- tetragonal Ag<sub>2</sub>InAu (P4/mmm): r2SCAN+rVV10+SOC volume 18.0 Å³ per atom
- rhombohedral KRhO<sub>2</sub> (R-3m): PBEsol volume 12.3 Å³ per atom
- α-quartz silicon(IV) oxide, (0001) biaxial strain, ε = +2%: BKS (force field) volume 13.2 Å³ per atom [observed: unstrained SiO2 (P3221): volume 12.55 Å³/atom (diffraction)]
- cubic TiWCuAl (F-43m): PBEsol volume 14.4 Å³ per atom
- TaMo2N3 (P-62m): r2SCAN volume 10.3 Å³ per atom
- TaIrRh2 (P4/mmm): PBEsol volume 14.4 Å³ per atom
- MgZnSSe (P3m1), -0.5% biaxial strain in the (0001) plane: WC volume 23.0 Å³ per atom
- hexagonal PtCu<sub>3</sub> (P-6m2): PET-OMat-S (machine-learned potential) volume 13.0 Å³ per atom
- B2 TiOs (Pm-3m): AM05 volume 14.3 Å³ per atom [observed: volume 14.61 Å³/atom (diffraction)]
- cubic LiCu<sub>2</sub>Ge (Fm-3m): MS2 volume 12.3 Å³ per atom [observed: volume 12.78 Å³/atom (diffraction)]
- trigonal CaZn<sub>2</sub>Sb<sub>2</sub> (P-3m1), (0001) biaxial strain, ε = -1%: r2SCAN+D4 volume 24.8 Å³ per atom [observed: unstrained CaZn2Sb2 (P-3m1): volume 25.50 Å³/atom (diffraction)]
- TiP-type zirconium monoarsenide, (0001) biaxial strain, ε = -1%: r2SCAN volume 20.3 Å³ per atom [observed: unstrained ZrAs (P63/mmc): volume 20.16 Å³/atom (diffraction)]
- rocksalt titanium(IV) carbide (Fm-3m), (001) biaxial strain, ε = -0.8%: GFN1-xTB (tight binding) volume 9.7 Å³ per atom [observed: unstrained TiC (Fm-3m): volume 10.13 Å³/atom (diffraction)]
- magnesium monoxide, P = 6 GPa: PBEsol volume 9.0 Å³ per atom [observed: MgO (Fm-3m) at ambient pressure: volume 9.34 Å³/atom (diffraction)]
- NaAg2 (Fd-3m), +1.5% biaxial strain in the (001) plane: MACE-MPA-0 (machine-learned potential) volume 22.3 Å³ per atom [observed: unstrained NaAg2 (Fd-3m): volume 20.72 Å³/atom (diffraction)]
- cubic boron nitride (F-43m): r2SCAN volume 5.9 Å³ per atom [observed: volume 5.91 Å³/atom (diffraction)]
- rocksalt zirconium(III) nitride (Fm-3m), P = 5 GPa: PBEsol volume 11.6 Å³ per atom [observed: ZrN (Fm-3m) at ambient pressure: volume 11.99 Å³/atom (diffraction)]
- hexagonal magnesium diboride, P = 5 GPa: PET-OMat-S (machine-learned potential) volume 9.3 Å³ per atom [observed: MgB2 (P6/mmm) at ambient pressure: volume 9.68 Å³/atom (diffraction)]
- LiCuO2 (C2/m): PBEsol volume 9.3 Å³ per atom
- cubic dimagnesium silicide, (001) biaxial strain, ε = -2.25%: r2SCAN volume 20.4 Å³ per atom [observed: unstrained Mg2Si (Fm-3m): volume 21.22 Å³/atom (diffraction)]
- zincblende boron monophosphide: LDA volume 11.3 Å³ per atom [observed: volume 11.68 Å³/atom (diffraction)]
- tetragonal HgZn<sub>2</sub>SSe<sub>2</sub> (I-4m2): PBE volume 24.5 Å³ per atom
- rhombohedral Ba<sub>2</sub>NBr (R-3m): PBEsol volume 28.4 Å³ per atom
- cubic elemental barium (Fm-3m): MACE-MPA-0 (machine-learned potential) volume 63.3 Å³ per atom [observed: Ba (Im-3m): volume 62.50 Å³/atom (5 K, diffraction)]